DFT results

Within HSEsol, ordered Sn0.25Si0.25Ge0.5 [No. 25] is found to have a calculated band gap of 0.2 eV.
CdTaN2 [I41/amd] was studied in DFT (r2SCAN), where its density equals 11.23 g/cm³, its mean distance to the nearest neighbour equals 2.205 Å, its lattice constant a equals 4.494 Å, its lattice constant c equals 9.411 Å and its mean distance from the Cd site to its 6 nearest neighbours equals 2.341 Å.
In the lab, GeTe (Fm-3m) shows a volume of 26.81 Å³/atom (diffraction). Within AM05, alpha-germanium telluride is found to have a volume of 26 Å³ per atom.
Ti2SSeTe2 [No. 156] (at the lattice parameters of Hf2SSeTe2) was studied in r2SCAN+D3(BJ), where its calculated band gap equals 0.0 eV.
MoMnFeAl [No. 99] was studied in RPA@PBEsol (remark: doubtful: it includes the strain energy of another functional's geometry), where its formation energy equals -0.1 eV per atom.
Nb2MoPt [Fm-3m] was studied in DFT (r2SCAN), where its formation energy equals -0.2 eV per atom.
Ba4BiTe2Br [No. 139] (at the lattice parameters of Sr4BiTe2Br) was studied in r2SCAN+D4, where its calculated smallest direct gap equals 0.288 eV.
RhNiCu [No. 99] was studied in DFT (LDA), where its magnetic moment equals 0.2 μB per atom.